DFT results

PbSi5C5Sn [P3m1]; PET-OMat-S (machine-learned potential) (remark: doubtful: it includes the strain energy of another functional's geometry); heat of formation: -0.08 eV per atom
Li3AgAuBr5 [Imm2]; HSE06; calculated E_gap: 2.01 eV
SnZrS₄, 2D sheet, in-plane uniaxial ε = +2.4%, ⊥ shortest lattice translation, other dimensions kept constant; r2SCAN (remark: without LO-TO splitting); highest Γ-point phonon frequency: 345 cm^-1
ordered Cu₃Ta₀.₅Nb₀.₅Se₄ [P4̄2m]; PET-OMAD-S (machine-learned potential); lowest optical phonon frequency at Γ (imaginary shown as negative): 36.13 cm^-1
Cd4SSeTe2 [Pm]; Stillinger-Weber (force field) (remark: without LO-TO splitting); highest Γ-point phonon frequency: 339 cm^-1
ordered Hf₀.₂₅Zr₀.₅Ti₀.₂₅N [F222]; PET-MAD-S 1.6 (machine-learned potential); configurational energy (I4/mmm ordering taken as zero): -3.033 meV atom⁻¹
CdZnS2 [R3m], -2.4% uniaxial strain along [0001]; PBE; calculated smallest direct gap: 1.393 eV
Al₅Ti₃ [Pmmm]; PBEsol; density of states N(E) averaged over approximately E_F ± 0.2 eV: 0.583 states/eV per atom
CoRu₂Mo [P6̄m2]; MACE-MPA-0 (machine-learned potential); average volume per atom: 13.6 Å^3/atom
Al₂CaGe₂ [P3̄m1]; PBEsol; average volume per atom: 21.3 Å^3/atom; vs experiment: volume = 21.68 Å³/atom (293 K, diffraction)
Bi2Te3-type indium(III) telluride, (0001) biaxial strain, ε_∥ = +2.4%, ε_⊥ = 0; PBE+D3(BJ); mean distance to the closest neighbouring atom: 2.987 Å; shortest Te–neighbor distance in the first coordination shell: 2.939 Å; longest center-to-vertex distance in the Te coordination polyhedron: 3.181 Å
beta-quartz silica, ε_biax = -1% in the (0001) plane; PBEsol; calculated smallest direct gap: 5.678 eV; vs experiment: unstrained SiO2 (P42/mnm): optical gap = 8.75 eV (single crystal, 290 K, optical absorption threshold)
KBiHf2O6 [Fm-3m]; PBE (remark: doubtful); m_e*: 0.26 m₀
GaIn₂Se₃ [C2/m]; LDA; m_e*: 0.17 m₀
β-cobalt, spin-restricted; WC; calculated E_gap: 0.00 eV; vs experiment: Co (A1, Fm-3m): band gap = 0 eV (metallic, no gap)
HfZn₂GeO₆ [R3], at 4 gigapascals; r2SCAN; calculated E_gap: 3.88 eV
PdNiSi2 [Pmn21]; PET-OMat-S (machine-learned potential); bulk modulus: 150 GPa
V₂CdZnO₇ [C2], 100% unlike-species pairs, C2 ordering; PET-OMAD-S (machine-learned potential); average volume per atom: 12.9 Å^3/atom
Sc2SeTe2 [R-3m]; LDA; average volume per atom: 25.4 Å^3/atom
tin monoxide, 2D sheet; PBEsol; calculated E_gap: 2.98 eV
ordered Ta₂.₅Nb₀.₅CN₂ [Cm], ε_[001] = +1.5%, uniaxial; r2SCAN; unit cell dimension a: 10.48 Å; b: 5.836 Å; unit-cell edge length c: 5.327 Å; mass density: 12.69 g/cm^3; mean distance to the closest neighbouring atom: 2.098 Å; shortest Ta–neighbor distance in the first coordination shell: 2.050 Å
Al₄N₃F₃ [C2], (001) biaxial strain, ε_∥ = +2%, ε_⊥ = 0; PET-OMAD-S+D3(BJ) (machine-learned potential); strain energy E_s: 9.308 meV atom⁻¹; mean in-plane stress (negative in compression): 7.331 GPa
indium monosulfide, 2D sheet, uniaxially strained in-plane by +0.8%, normal to a shortest lattice vector; r2SCAN (remark: doubtful); harmonic average of the effective mass of holes over crystal directions: 3.732 m₀
Zn₃Hg₃S₅Se [P3m1], (0001) biaxial strain, ε_∥ = +2%, ε_⊥ = 0; HSE06; calculated smallest direct gap: 0.644 eV
Fe7P6As [Cmc21]; PBE; unit cell dimension a: 21.96 Å; b: 5.832 Å; unit-cell edge length c: 5.173 Å
FeCo₂ [I4/mmm]; PBE; density of states N(E) averaged over approximately E_F ± 0.2 eV: 0.790 states/eV per atom; Fermi-surface average of v_F: 3.749 10⁵ m/s; spin polarisation near the Fermi level: -55.35 %; largest atomic spin magnetic moment: 2.577 μB; orientationally averaged unscreened plasma frequency: 6.247 eV; basal-plane Drude plasma energy ħω_p: 6.532 eV
bismuth titanate [C2/m], ε_biax = +0.8% in the (001) plane; PET-OMat-S (machine-learned potential); average volume per atom: 13.6 Å^3/atom; vs experiment: unstrained Bi4Ti3O12 (Fmmm): volume = 12.97 Å³/atom (diffraction)
GaNiCo₂N [P4/mmm]; BLYP; net spin moment: 0.36 Bohr magnetons per atom
vanadium(III) bromide, 2D sheet, +0.5% in-plane biaxial strain; HSE06; calculated E_gap: 2.29 eV
SiZrO₄ [I4̄m2], ε_biax = -1.2% in the (001) plane; GW (G0W0 from PBE); calculated E_gap: 5.29 eV; vs experiment: unstrained SiZrO4 (amorphous): band gap = 6.0 eV
Sr2HfSnO6 [I4/m]; SCAN (remark: doubtful); harmonic average of the effective mass of holes over crystal directions: 2.121 m₀
TaZr₃C₄ [Pm3̄m]; LAK; density of states N(E) averaged over approximately E_F ± 0.2 eV: 0.166 states/eV per atom